tetradymite-type Sb2SeTe2 (#166) (under +6.75% shear between [1-100] and [0001]) was studied in evGW0@r²SCAN, where its theoretical lowest direct band-gap energy E_dir equals 0.291 eV. Experiment gives unstrained Sb2SeTe2 (R-3m) a band gap of 0.34 eV (296 K, optical transmission).

Within DFT (PBEsol), NbNi (#123) (remark: without LO-TO splitting) is found to have a highest phonon wavenumber at q = 0 (without LO–TO splitting) of 242 1/cm.

Within DFT (LDA), GeP2 (#205) is found to have a D(E) averaged from about 0.4 eV below to about 0.4 eV above EF of 0.236 states/eV per atom.

Ag2ZnGeSe4 (I-4) was studied in hybrid DFT (HSE06), where its theoretical bandgap equals 1.31 eV.